When UWO5 (Pcca) is calculated with r2SCAN, the average volume per atom is 14.2 Å^3/atom.

When ordered SrTe0.25Se0.75 (R3m) is calculated with r2SCAN+rVV10, the average volume per atom is 43.2 Å^3/atom.

When SrYCu10 (Pmmm) is calculated with r2SCAN, the average volume per atom is 15.1 Å^3/atom.

We ran r2SCAN on CsErZnTe3 (Cmcm) and found that its average volume per atom is 36.4 Å^3/atom. Experimentally, it has a volume of 35.01 Å³/atom (153 K, diffraction).

When Cu3AsSe2S2 (C2) is calculated with r2SCAN, the average volume per atom is 19.7 Å^3/atom.

When LiNbO2 (P63/mmc) is calculated with r2SCANh, the average volume per atom is 9.4 Å^3/atom. Experimentally, it has a volume of 9.66 Å³/atom (diffraction).

We ran r2SCAN on SrZn4O5 (P3m1) and found that its average volume per atom is 13.4 Å^3/atom.

We ran r2SCAN on Th3UN6 (R-3) and found that its average volume per atom is 17.2 Å^3/atom.

When Li2Pt2Sn (P-1) is calculated with r2SCAN+rVV10, the average volume per atom is 15.1 Å^3/atom.

We ran HSE06 on AcAlO3 (Pm-3m) and found that its average volume per atom is 11.4 Å^3/atom.

We ran r2SCAN on Sr3Ta2O8 (C2/c) and found that its average volume per atom is 15.3 Å^3/atom.

We ran r2SCAN+U on Ni3Mo2O8(TeO3) (C2/m) and found that its average volume per atom is 12.1 Å^3/atom. Measurements on Ni3Mo2O8(TeO3) (C2/m) find a volume of 12.08 Å³/atom (293 K, diffraction).